r2SCAN run on Ga2In2N3Sb in R3m, under 8 GPa pressure finished: a-axis length = 3.289 angstrom, unit-cell edge length c = 41.33 angstrom, D_calc = 6.856 g cm⁻³, average nearest-neighbor distance = 2.091 angstrom, distance from gallium to the closest atom in its first coordination shell = 1.918 angstrom, maximum distance from Ga to its first-shell neighbors = 1.996 angstrom
HSE06 run on InOPS3 in P1 finished: V/N = 23.7 Å³ per atom
r2SCAN+SOC run on AuHf2Rh in P4/mmm finished: ΔH_f = -0.67 eV atom⁻¹
PBEsol+DMFT run on CuNi3Pt2 in C2/m finished: largest screened d-shell local moment in the paramagnetic phase = 0.446 Bohr magnetons, largest instantaneous d-shell magnetic moment = 1.048 Bohr magnetons, quasiparticle mass enhancement = 2.253
PBEsol run on In2SbSe in P4/mmm finished: DOS within ~0.2 eV of E_F = 0.329 states/eV per atom, modulus of rigidity (Hill average) = 27.93 GPa, E_VRH = 72.41 GPa, C11 = 86.45 GPa, C12 = 61.14 GPa, C13 = 26.97 GPa
PET-OMAD-S (machine-learned potential) run on Sr3Ga2SnSi in Imm2, +2.25% shear strain between [001] and [100] (remark: without LO-TO splitting) finished: ω_max(Γ) = 276 cm⁻¹
HSE06 run on Ag2AlInTe4 in I-4 (remark: doubtful: it includes the strain energy of another functional's geometry) finished: ΔH_f = -0.46 eV atom⁻¹
PET-MAD-S 1.6+D3(BJ) (machine-learned potential) run on Mg2CdHg4S7 in R3m, +1.5% biaxial strain in the (0001) plane finished: total energy per atom referenced to zero strain = 3.027 meV per atom, mean biaxial stress (tension positive) = 1.318 GPa
PBEsol run on Hg2Mg2Se3Te in R3m, biaxial ε_∥ = -2%, (11-20) plane finished: total energy per atom referenced to zero strain = 4.761 meV per atom, mean biaxial stress (tension positive) = -1.306 GPa
evGW0@r2SCAN run on GaSe in P6_3/mmc, with the lattice vectors of GaS finished: computed smallest valence-to-conduction band gap at the same k-point = 3.145 eV [experiment: unstrained GaSe (P63/mmc): smallest direct gap = 1.97 eV (powder, diffuse reflectance)]
vdW-DF2 run on Ag2ScZn in P4mm finished: ΔH_f = -0.20 eV atom⁻¹
vdW-DF2 run on ordered Cd0.25Zn0.75Se in Pm finished: V/N = 27.2 Å³ per atom
r2SCAN+D3(BJ) run on Bi4Br2ClISe4 in Cm finished: hole conductivity effective mass (directional harmonic mean) = 2.585 m_0, maximum phonon frequency at Γ (simulation cell) = 183.7 cm⁻¹, ΔH_mix relative to Bi2Se2IBr (Pm) and Bi2Se2BrCl (Pm) = 3.068 meV per atom
WC run on CuHfRhSi2 in I-4m2 finished: computed band gap E_g = 0.00 eV
LDA run on BGaP2 in Cm finished: V/N = 15.3 Å³ per atom
TM run on Ca3MgF8 in Immm finished: V/N = 14.5 Å³ per atom
WC run on SrCaO4 in C2, +1.5% biaxial strain in the (001) plane finished: computed band gap E_g = 2.88 eV
PBEsol run on O6SrV2 in C2/m (remark: doubtful) finished: m_e* = 5.36 m_0
PET-OMAD-S (machine-learned potential) run on Si2Sn in Imma, under 2 GPa pressure finished: V/N = 23.4 Å³ per atom
MS-B86bl run on Hf3TiRh2 in P4mm finished: computed band gap E_g = 0.00 eV
r2SCAN run on AsISn2 in R-3m finished: ΔH_f = -0.21 eV atom⁻¹
PBEsol run on MgSe2Sr in R-3m, biaxial ε_∥ = +1%, (0001) plane finished: total energy per atom referenced to zero strain = 1.424 meV per atom, mean biaxial stress (tension positive) = 0.949 GPa
SOGGA run on AgBa2CRu in P4/mmm finished: computed band gap E_g = 0.00 eV
PBEsol run on O4SbY in P2_1/c finished: computed band gap E_g = 2.26 eV
GFN1-xTB (tight binding) run on ordered Ge0.25Si0.75 in P3m1, biaxial ε_∥ = -2.4%, (0001) plane finished: V/N = 21.8 Å³ per atom
r2SCAN run on BeCd2STe2 in P6_3mc (remark: doubtful: two programs disagree under PBEsol) finished: κ_L along the c axis at 300 K = 2.362 W/(m K)
PBEsol run on CTa2 in R-3m, with the lattice vectors of Zr2C finished: DOS within ~0.2 eV of E_F = 0.602 states/eV per atom, mean magnitude of the group velocity on the Fermi surface = 2.738 10⁵ m/s, ħω_p (directional average) = 2.442 eV, in-plane Drude plasma frequency = 2.312 eV, direction-averaged resistivity scaling figure of merit (ρ_0λ) = 24.59 10⁻¹⁶ Ω m², (ρλ)_ab = 29.91 10⁻¹⁶ Ω m²
HSE06 run on Ag5Sn in P-62m finished: V/N = 18.6 Å³ per atom
MACE-MPA-0 (machine-learned potential) run on Cr7Mo in I4/mmm, biaxial ε_∥ = -2%, (001) plane finished: total energy per atom referenced to zero strain = 16.58 meV per atom, mean biaxial stress (tension positive) = -10.73 GPa
DD-r2SCANH run on Al2InN4Sc in P2/m, under 6 GPa pressure finished: computed band gap E_g = 3.21 eV
HSE06 run on CsF6LiZr in P312 finished: C13 = 12.99 GPa, C33 = 34.00 GPa, C44 = 9.49 GPa, Poisson's ratio ν_H in the Hill approximation = 0.310, speed of sound (longitudinal, polycrystalline) = 3.259 km s⁻¹, transverse acoustic velocity v_T in polycrystalline form = 1.709 km s⁻¹
r2SCAN run on chalcopyrite P2SiZn in I-42d, uniaxial strain ε = -0.8% along [100] finished: V/N = 18.8 Å³ per atom